orthorhombic tantala (space group Cmmm, no. 65), (001) in-plane biaxial strain of -3.6% | PBEsol | strain energy Es 76.73 meV/atom | avg. in-plane stress (+ = tension) -26.66 GPa
HfTi3O8 (space group C2/m), +1.5% uniaxial strain along [001], other dimensions held | GFN1-xTB (tight binding) (remark: doubtful) | conduction-band effective mass 1.35 mₑ
PbSnBi2 (space group P-6m2) | WC | average electron speed at the Fermi level 7.136 10⁵ m/s
tetragonal Zn2MgO3 (space group I-4m2, no. 119) | vdW-DF-C09 | minimum optical phonon frequency ω_min at the Γ point (imaginary modes negative) 110.0 cm-1
cubic mercuric fluoride (space group Fm-3m, no. 225) | PBE | minimum optical phonon frequency ω_min at the Γ point (imaginary modes negative) 164.9 cm-1 | linear birefringence (e-ray index minus o-ray index) 0.000
monoclinic MoVZrSi6 (space group P2, no. 3), (001) in-plane biaxial strain of -0.8% | PET-MAD-S 1.6 (machine-learned potential) | strain energy Es 2.292 meV/atom | avg. in-plane stress (+ = tension) -3.297 GPa
orthorhombic TaPb2FeO6 (space group Pmna, no. 53) | PBEsol+U (remark: not the ground state) | largest single-site spin moment (m_max) 4.342 Bohr magnetons; vs experiment: TaPb2FeO6 (alloy, R3m): ordered moment = 3.08 μB (for Fe, 10 K, neutron powder diffraction)
Cs5RbBr6 (space group P2/m), -1.6% uniaxial strain along [100] | PBE | distance from bromine to the furthest atom in its first coordination sphere 4.425 Å | mean lateral strain ε_lat 0.475 %